PBEsol gives NaNbO3 (sodium niobium oxide) (space group Amm2) a θD from the mean sound velocity of 474.1 K.
GFN1-xTB (tight binding) predicts that GaAs (gallium(III) arsenide) (space group P63/mmc) has a θD from the mean sound velocity of 206.8 K. Experiment gives GaAs (zincblende, F-43m) a Debye temperature of 344 K (300 K).
PBE gives Mg4SnSiO8 (space group C2/m) a θD from the mean sound velocity of 645.8 K and a hole eff. mass (directional harmonic avg.) of 3.591 m_0.
PBEsol predicts that L12 Ni3Mn (space group Pm-3m) has a θD from the mean sound velocity of 518.6 K.
PBEsol gives HfTaC2 (space group P4/mmm) a θD from the mean sound velocity of 575.9 K.
PBEsol predicts that Li2TaNbO6 (space group P4/m) has a θD from the mean sound velocity of 627.6 K.
PET-MAD-S 1.6+D3(BJ) (machine-learned potential) gives In4GaPSb4 (space group Cm) a θD from the mean sound velocity of 217.3 K.
PBE predicts that FeCoF4 (space group Cmmm) has a θD from the mean sound velocity of 396.8 K.
PET-MAD-S 1.6 (machine-learned potential) predicts that Al7P6As (space group Cm) has a θD from the mean sound velocity of 512.7 K.
r2SCAN gives ordered WGe0.5Si0.5 (space group P-6m2) a θD from the mean sound velocity of 406.5 K.
PBEsol predicts that In2Te5 (diindium pentatelluride) (space group I4/m) has a θD from the mean sound velocity of 160.4 K.
PBE predicts that hcp magnesium metal has a θD from the mean sound velocity of 379.9 K. In experiments on Mg (P63/mmc), the Debye temperature is 406 K.
GFN1-xTB (tight binding) predicts that InGaAlAs3 (space group Cm) has a θD from the mean sound velocity of 227.5 K.
PBEsol gives ordered Ge0.125Si0.875 (space group P-4m2) a θD from the mean sound velocity of 564.8 K.
PBEsol predicts that ordered InP0.5As0.5 (space group R-3m) has a θD from the mean sound velocity of 267.1 K.
PET-OMat-S (machine-learned potential) gives Al4AsSb2P (space group Pm) a θD from the mean sound velocity of 331.6 K.
PBEsol gives Li2TaSbO6 (space group R-3) a θD from the mean sound velocity of 602.7 K.
PBE predicts that GaB2N2P (space group P3m1) (on the lattice of AlB2N2P) has a θD from the mean sound velocity of 865.7 K.
PET-MAD-S 1.6 (machine-learned potential) predicts that In4PAs2Sb (space group Pm) has a θD from the mean sound velocity of 229.7 K.
PBE gives IrPt3Si4 (space group Pm) a θD from the mean sound velocity of 343.1 K.
PET-OMat-S (machine-learned potential) predicts that Si7Ge3Sn4 (space group Imm2) has a θD from the mean sound velocity of 333.2 K.
PET-OMat-S (machine-learned potential) gives FeTaO2Te2 (space group P2/m) a θD from the mean sound velocity of 254.7 K.
PBE predicts that TiSiO4 (titanium orthosilicate) (space group Cmmm) (on the lattice of HfSiO4) has a θD from the mean sound velocity of 812.6 K.
PBE predicts that InBN2 (space group P-4m2) has a θD from the mean sound velocity of 638.9 K.
PBE+U predicts that SrCaHf2O6 (space group Imm2) has a θD from the mean sound velocity of 455.2 K.
PBEsol gives NbRuCoAl (space group P4mm) a θD from the mean sound velocity of 425.4 K.
PET-OMat-S (machine-learned potential) predicts that In3GaP3Sb (space group Pmm2) has a θD from the mean sound velocity of 264.6 K.
PBE gives HfWN2 (space group P-6m2) a θD from the mean sound velocity of 482.0 K.
r2SCAN predicts that AlB2-type magnesium diboride (space group P6/mmm) has a θD from the mean sound velocity of 1104 K. As measured, it has a Debye temperature of 1050 K (fitted between 20 and 50 K, from the heat capacity's T³ term, on a powder).
MEAM (force field) gives MnCo3 (space group P4/mmm) a θD from the mean sound velocity of 429.8 K.
PBEsol gives hexagonal cadmium telluride (space group P63mc) a θD from the mean sound velocity of 160.1 K. Experimentally, CdTe (sphalerite, F-43m) has a Debye temperature of 164 K (0 K).
PBEsol predicts that ScGaAl2N4 (space group Pm) has a θD from the mean sound velocity of 657.9 K.